DFT results

Within HSE03, tetragonal InAl2P2As in I-4m2 is found to have a cell volume per atom of 22.9 Å^3/atom.
cubic MoRu in Pm-3m was studied in PET-OMat-S (machine-learned potential), where its cell volume per atom equals 15.1 Å^3/atom.
Experiment gives unstrained Sr2CuO3 (Immm) a volume of 14.54 Å³/atom (diffraction). orthorhombic Sr2CuO3 (distrontium cuprate) in Immm ((010) plane strained biaxially by -2%) was studied in DFT-LDA, where its cell volume per atom equals 13.4 Å^3/atom.
As measured, ScGa2 (Imma) has a volume of 18.06 Å³/atom (diffraction). hexagonal ScGa2 in P6/mmm was studied in DFT (PBEsol) (remark: doubtful), where its cell volume per atom equals 17.2 Å^3/atom.
Within PET-OMat-S (machine-learned potential), tetragonal TiNb2Mn3 in P4/mmm is found to have a cell volume per atom of 14.1 Å^3/atom.
Within r2SCAN-L, tetragonal CdZr2Au3 in P4/mmm is found to have a cell volume per atom of 19.8 Å^3/atom.
Within DFT (r2SCAN), tetragonal ZrTiSi in P4/nmm is found to have a cell volume per atom of 17.6 Å^3/atom.
Within PET-MAD-S 1.6 (machine-learned potential), trigonal InAl3Sb2P2 in P3m1 (+0.5% strain applied along the [1-100] axis) is found to have a cell volume per atom of 26.2 Å^3/atom.
Within DFT-LDA, cubic Zn4Te3Se in P-43m is found to have a cell volume per atom of 25.9 Å^3/atom.
Mg2ZnC3N6 in C2/m (at 4 GPa) was studied in DFT (PBEsol), where its cell volume per atom equals 10.3 Å^3/atom.
InGaAl2N4 in R3m (-3.6% biaxial strain in the (0001) plane) was studied in DFT-LDA, where its cell volume per atom equals 11.0 Å^3/atom.
orthorhombic Sr2AgHg in Amm2 was studied in hybrid DFT (HSE06), where its cell volume per atom equals 33.7 Å^3/atom.
monoclinic At2I in C2 was studied in DFT-LDA, where its cell volume per atom equals 43.0 Å^3/atom.
Within hybrid DFT (HSE06), orthorhombic WSi in Amm2 is found to have a cell volume per atom of 14.7 Å^3/atom.
monoclinic V3Zn6Al2Ga in C2/m (P = 2 GPa) was studied in BEEF-vdW, where its cell volume per atom equals 14.1 Å^3/atom.
Within DFT (r2SCAN), orthorhombic Rb5H4Cl in Immm is found to have a cell volume per atom of 29.5 Å^3/atom.
orthorhombic Al5P4Sb in Imm2 was studied in DFT (r2SCAN), where its cell volume per atom equals 22.1 Å^3/atom.
tetragonal CsK2AsO4 in I-42m (P = 5 GPa) was studied in DFT-LDA, where its cell volume per atom equals 17.1 Å^3/atom.
tetragonal Ba2PtH4 in I4/mmm was studied in hybrid DFT (HSE06), where its cell volume per atom equals 17.5 Å^3/atom.
Within DFT-LDA, tetragonal Ba4SbAs in P4/mmm is found to have a cell volume per atom of 39.7 Å^3/atom.
Within DFT (PBEsol), In3Al2AsSb4 in R3m (at 0.5 GPa) is found to have a cell volume per atom of 30.7 Å^3/atom.
monoclinic GaAlBNAs2 in Cm was studied in DFT (r2SCAN), where its cell volume per atom equals 15.8 Å^3/atom.
Within DFT (r2SCAN), Ca2V2O7 in P-1 (+2% biaxial strain in the (001) plane) is found to have a cell volume per atom of 13.5 Å^3/atom.
TaRh in P4/mmm was studied in DFT (r2SCAN), where its cell volume per atom equals 15.6 Å^3/atom.
trigonal Ga5AlAs6 in P31m was studied in PET-OMat-S+D3(BJ) (machine-learned potential), where its cell volume per atom equals 22.9 Å^3/atom.
Within PET-OMat-S (machine-learned potential), In2GaNSb2 in P3m1 (+3% biaxial strain in the (11-20) plane) is found to have a cell volume per atom of 27.7 Å^3/atom.
In experiments on unstrained LiTaO3 (R3c), the volume is 10.56 Å³/atom (diffraction). ferroelectric LiTaO3 in R3c (+0.8% biaxial strain in the (10-10) plane) was studied in PET-MAD-S 1.6 (machine-learned potential), where its cell volume per atom equals 10.6 Å^3/atom.
In experiments on MgCrO4 (Cmcm), the volume is 11.78 Å³/atom (diffraction). Within DFT (r2SCAN), MgCrO4 in Cmcm is found to have a cell volume per atom of 12.1 Å^3/atom.
Within DFT (PBEsol), triclinic Be2Al2Si2P5N in P1 (-1.2% strain applied along the [100] axis) is found to have a cell volume per atom of 15.7 Å^3/atom.
Within r2SCANh+SOC, La2Zr2O5Te2 in I4/mmm (at 6 GPa) is found to have a cell volume per atom of 19.3 Å^3/atom.
orthorhombic NbCrCo in Imma was studied in PET-OMat-S (machine-learned potential), where its cell volume per atom equals 13.3 Å^3/atom.
Within SevenNet-l3i5+D3(BJ) (machine-learned potential), monoclinic BaHfAs2O8 in C2/m is found to have a cell volume per atom of 16.1 Å^3/atom.